Task: estimate the WC result for TiCrFe2Ir2Al2 (P-4m2, no. 115) (remark: not the ground state).
Answer: magnetic moment per atom 0.25 μB per atom

Task: estimate the r2SCAN result for Au2In2Sb (P-3m1, no. 164) (+2% biaxial strain in the (0001) plane).
Answer: lattice constant a 4.549 angstrom, c-axis lattice parameter 6.795 angstrom, crystallographic density Dx 10.16 g/cm3, mean nearest-neighbour (NN) spacing 2.828 angstrom and smallest first-neighbour distance of gold 2.782 angstrom

Task: estimate the PET-OMat-S (machine-learned potential) result for Mn2Fe4PdNi5 (Pmm2, no. 25) (remark: without LO-TO splitting).
Answer: highest optical phonon frequency at Γ 272 cm^-1

Q: What does PBEsol give for Rh4AuSn3 (P4/mmm, no. 123)?
A: The electronic density of states near the Fermi level (within about 0.2 eV) is 0.418 states/eV per atom.

Task: estimate the PBEsol result for Pt5PdCo6 (Immm) (+0.8% biaxial strain in the (001) plane).
Answer: magnetic moment per atom 1.12 μB per atom

Task: estimate the r2SCAN result for NiPdIn2 (Pmm2, no. 25).
Answer: electronic density of states near the Fermi level (within about 0.4 eV) 0.393 states/eV per atom

Task: estimate the MS-B86bl result for Sr2LaWO6 (C2/m, no. 12) (+1% biaxial strain in the (001) plane).
Answer: electronic density of states near the Fermi level (within about 0.2 eV) 0.438 states/eV per atom

Task: estimate the HSE06 result for Ta5V3N8 (Amm2, no. 38).
Answer: E_form -1.20 eV/atom

Task: estimate the DD-r2SCANH result for ZnPb3O4 (Amm2, no. 38).
Answer: energy at which optical absorption first reaches 10 per micrometre 2.755 eV, spectral reflectance at 589 nm 19.98 %, n(589 nm) 2.616, extinction coefficient κ (λ = 589 nm) 0.031, n(193 nm) 2.042 and extinction coefficient κ (λ = 193 nm) 1.235

Task: estimate the PBEsol result for Y3ZrO (Pm-3m, no. 221).
Answer: volume per atom 21.7 Å^3/atom

Task: estimate the BLYP result for TaMo7 (P4/mmm, no. 123) (-1.6% uniaxial strain along [110]) (remark: doubtful).
Answer: electronic density of states near the Fermi level (within about 0.2 eV) 0.540 states/eV per atom

Task: estimate the evGW@r2SCAN result for cubic barium disilicide (remark: doubtful).
Answer: theoretical bandgap energy 0.33 eV
In the lab, BaSi2 (Pnma) shows a band gap of 1.24 eV (diffuse reflectance).

Q: What does r2SCAN give for Rb2MoWCl12 (R-3m, no. 166) (+3% biaxial strain in the (0001) plane)?
A: The magnetic moment per atom is 0.12 μB per atom.

Task: estimate the PET-OMat-S (machine-learned potential) result for CaPdSi3 (Cmmm, no. 65).
Answer: volume per atom 18.6 Å^3/atom

Task: estimate the PET-OMat-S (machine-learned potential) result for PtNiCu2Al6 (P3m1).
Answer: E_form -0.52 eV/atom

Task: estimate the HSE06 result for VRu3 (Pm-3m, no. 221).
Answer: electronic density of states near the Fermi level (within about 0.2 eV) 0.791 states/eV per atom and average vF 6.507 10⁵ m/s

Q: What does MACE-MPA-0 (machine-learned potential) give for CaMgAl4 (F-43m, no. 216)?
A: The speed of sound (longitudinal, polycrystalline) is 6.270 km s⁻¹, the polycrystalline shear wave velocity is 3.353 km s⁻¹ and the Debye temperature derived from elastic moduli is 410.2 K.

Task: estimate the r2SCAN+SOC result for Bi2InSbTe6 (Pm, no. 6) (remark: doubtful: the gap is so narrow that the bands may be crossed or inverted).
Answer: theoretical bandgap energy 0.09 eV

Q: What does r2SCAN give for scandium niobate (P-4m2, no. 115)?
A: The E_form is -3.27 eV/atom.

Q: What does r2SCAN give for epsilon-bismuth oxide (-2.4% biaxial strain in the (001) plane)?
A: The volume per atom is 17.4 Å^3/atom.
When unstrained Bi2O3 (Pccn) is measured, the volume is 17.62 Å³/atom (293 K, diffraction).

Q: What does PBEsol give for NiRh3Co4 (P4mm, no. 99) (-0.75% uniaxial strain along [110])?
A: The volume per atom is 11.6 Å^3/atom.

Q: What does HSE06 give for Ca4Ni4Pb (C2/m)?
A: The theoretical bandgap energy is 0.00 eV.

Task: estimate the HSE06 result for KIn2GaI4 (P2/m, no. 10).
Answer: theoretical smallest direct gap 1.946 eV

Task: estimate the EV93 result for HfZr4N5 (I4/mmm, no. 139) (-1.2% biaxial strain in the (001) plane).
Answer: electronic density of states near the Fermi level (within about 0.2 eV) 0.319 states/eV per atom

Task: estimate the HSE06 result for CdBe4S3Te2 (Imm2, no. 44) (+2.25% shear strain between [001] and [100]).
Answer: mean nearest-neighbour (NN) spacing 2.244 angstrom, smallest first-neighbour distance of cadmium 2.526 angstrom and maximum distance from Cd to its first-shell neighbors 2.772 angstrom

Task: estimate the PBEsol+SOC result for CaNi4Sb2 (R-3m, no. 166).
Answer: electronic density of states near the Fermi level (within about 0.2 eV) 0.603 states/eV per atom

Task: estimate the vdW-DF3-opt2 result for Rh2AuGe (Fm-3m) (on the lattice of Rh2CuGe).
Answer: single-crystal elastic constant C44 40.68 GPa, Poisson's ratio (Voigt–Reuss–Hill average) 0.450, speed of sound (longitudinal, polycrystalline) 5.315 km s⁻¹, polycrystalline shear wave velocity 1.605 km s⁻¹ and Debye temperature derived from elastic moduli 230.7 K

Q: What does PET-OMat-S (machine-learned potential) give for VPd3 (P6_3/mmc, no. 194)?
A: The E_form is -0.25 eV/atom.

Q: What does r2SCAN-L give for Hf2TaCoSi4 (Pmm2) (remark: doubtful: it includes the strain energy of another functional's geometry)?
A: The E_form is -0.27 eV/atom.

Task: estimate the HSE06 result for Sc2TiIn (P4/mmm, no. 123) (on the lattice of Sc2ZrIn).
Answer: Debye temperature derived from elastic moduli 315.7 K

Task: estimate the PBEsol result for Cs2Li2RhO4 (Immm, no. 71) (+1% biaxial strain in the (001) plane).
Answer: volume per atom 15.9 Å^3/atom

Task: estimate the PBEsol result for In2AlPAs2 (Imm2, no. 44).
Answer: average electron effective mass 0.05 m_0